Calculated properties

DFT (LDA) run on Ca3Cu2O4Cl2 (I4/mmm), +1% biaxial strain in the (001) plane (remark: doubtful) finished: density of states within about 0.4 eV of the Fermi energy = 0.143 states/eV per atom, average in-plane stress (σxx + σyy)/2 (tensile > 0) = 3.032 GPa
PET-OMAD-S (machine-learned potential) run on CsPbClBr2 (P4/mmm) finished: heat of formation = -1.4 eV per atom
DFT (PBE) run on half-Heusler TiNiSi, -3.6% biaxial strain in the (110) plane finished: crystal density = 5.428 g/cm^3, mean nearest-neighbour distance = 2.337 Å, shortest Ni nearest-neighbour distance = 2.334 Å, d_max from Ni to its first coordination shell = 2.417 Å, strain perpendicular to the (110) plane = 2.333 %
DFT (PBE) run on A-lanthana (remark: doubtful) finished: directionally averaged hole effective mass (harmonic mean) = 1.899 m₀
DFT (PBEsol) run on orthorhombic La-123, +1% biaxial strain in the (001) plane finished: unit cell dimension a = 3.908 Å, cell parameter along the b axis = 3.955 Å, lattice parameter c = 11.57 Å, crystal density = 6.650 g/cm^3, mean nearest-neighbour distance = 2.113 Å, shortest Cu nearest-neighbour distance = 1.848 Å; vs experiment: Ba2LaCu3O7 (Pmmm): a = 3.897, b = 3.934, c = 11.791 Å (X-ray powder diffraction, on the paper's own axes)
DFT (r2SCAN) run on Cu2CdSnO4 (P-3m1), +1.5% biaxial strain in the (0001) plane finished: density of states within about 0.2 eV of the Fermi energy = 0.351 states/eV per atom, degree of spin polarisation around EF = -66.41 %, largest single-site spin moment (m_max) = 0.180 μB, strain energy = 2.613 meV atom⁻¹, average in-plane stress (σxx + σyy)/2 (tensile > 0) = 1.897 GPa
DFT (PBE) run on Lu6Ni2Ga intermetallic (Immm) finished: net magnetic moment μ = 0.0 Bohr magnetons per atom
PBE+D3(BJ) run on Al4Te2SeS (P3m1), +1.6% biaxial strain in the (0001) plane finished: strain perpendicular to the (0001) plane = -1.176 %
DFT (r2SCAN) run on hafnium tantalum silicide HfTaSi2 (Pmm2), at 2.5 GPa finished: density of states within about 0.4 eV of the Fermi energy = 0.415 states/eV per atom
DFT (PBEsol) run on lithium gold germanide Li2AuGe (F-43m), at 4.5 GPa finished: density of states within about 0.2 eV of the Fermi energy = 0.241 states/eV per atom, Fermi-surface average of vF = 10.16 10⁵ m/s
GW (G0W0@PBEsol) run on cinnabar mercury telluride finished: calculated bandgap energy = 1.1 eV; vs experiment: HgTe (F-43m): band gap 0 eV (a semimetal, at an unstated temperature)
PBE+U run on cobalt thallium oxide Co3TlO4 (I4/m) finished: largest single-site spin moment (m_max) = 2.600 μB
PW91 run on molybdenum disulphide, two-dimensional crystal, on the lattice of MoSe2 finished: E_vac − E_CBM = 5.0 eV
DFT (PBE) run on barium iron germanide BaFeGe (Pnma) finished: heat of formation = -0.2 eV per atom
PET-OMat-S (machine-learned potential) run on tantalum tungsten carbide TaWC2 (P4/mmm) finished: bulk modulus B0 = 340 GPa
DFT (PBEsol) run on lithium thiogallate (P3m1) finished: VRH shear modulus G = 17.08 GPa, Young's modulus (Voigt–Reuss–Hill average) = 45.27 GPa, C11 = 83.14 GPa, C12 = 40.40 GPa, C13 = 22.84 GPa, C33 = 60.71 GPa
DFT (PBE) run on 6H-silicon carbide (P6_3mc), started as P63mc (form 2) (remark: doubtful: it includes the strain energy of another functional's geometry) finished: heat of formation = -0.2 eV per atom; vs experiment: formation enthalpy -65.2 kJ/mol (6H, 298 K)
DFT (r2SCAN) run on Cr3Si-type trimolybdenum silicide finished: lowest zone-center optical phonon frequency (negative if imaginary) = 147.4 cm⁻¹
rigid-ion Morse (force field) run on magnesium zinc oxide MgZnO2 (R-3m) finished: relative energy E_rel (reference: Pmmn structure) = -0.71 meV atom⁻¹
GFN1-xTB (tight binding) run on tungsten molybdenum sulfide WMoS4 (P-6m2), +2% biaxial strain in the (0001) plane, other dimensions held (remark: doubtful: it relaxed to a cell whose proportions differ from the given one's by over 8%; without LO-TO splitting) finished: top zone-centre optical mode = 430 cm⁻¹
WC run on HfZrN2 (P4/mmm) finished: density of states within about 0.2 eV of the Fermi energy = 0.308 states/eV per atom, Fermi-surface average of vF = 10.15 10⁵ m/s
GFN1-xTB (tight binding) run on tantalum molybdenum selenide TaMo3Se8 (Imm2), -0.5% biaxial strain in the (010) plane finished: V/N = 19 A^3/atom
DFT (r2SCAN) run on tantalum tungsten nitride Ta4WN5 (P-6m2), -1% uniaxial strain along [0001] finished: mean lateral strain ε_lat = 0.233 %
SCAN run on Y166 (P6/mmm) finished: density of states within about 0.4 eV of the Fermi energy = 0.715 states/eV per atom, degree of spin polarisation around EF = -36.47 %, largest single-site spin moment (m_max) = 3.197 μB; vs experiment: ordered moment 1.95 μB (single crystal, for Mn, 1.5 K, single-crystal neutron diffraction)
rigid-ion Morse (force field) run on scandium aluminate perovskite (Pnma), -0.75% biaxial strain in the (010) plane finished: strain energy = 1.433 meV atom⁻¹, average in-plane stress (σxx + σyy)/2 (tensile > 0) = -3.269 GPa
DFT (PBEsol) run on In2Al3NP4 (Cm) finished: V/N = 20 A^3/atom
DFT (PBE) run on cadmium zinc telluride Cd2ZnTe3 (I-4m2) finished: bulk modulus B0 = 38 GPa
DFT (PBEsol) run on chalcopyrite cadmium germanium arsenide (I-42d), +1.5% biaxial strain in the (001) plane finished: V/N = 25 A^3/atom
DFT (r2SCAN) run on strontium tantalum tin oxide Sr2TaSnO6 (P4/mmm), at 5 GPa finished: V/N = 13 A^3/atom
DFT (r2SCAN) run on wurtzite gallium nitride finished: calculated lowest direct band-gap energy E_dir = 2.349 eV; vs experiment: band gap 3.39 eV (300 K)
PBE+D3 run on bismuth antimonate (Cmmm), +2.4% uniaxial strain along [001], other dimensions held finished: strain energy = 6.857 meV atom⁻¹, stress along the uniaxial loading direction (positive for tension) = 5.998 GPa
LAK run on yttrium orthoaluminate (I4/mcm) (remark: doubtful: it includes the strain energy of another functional's geometry) finished: heat of formation = -3.6 eV per atom; vs experiment: YAlO3 (perovskite, Pnma): formation enthalpy -1813.4 kJ/mol (298 K)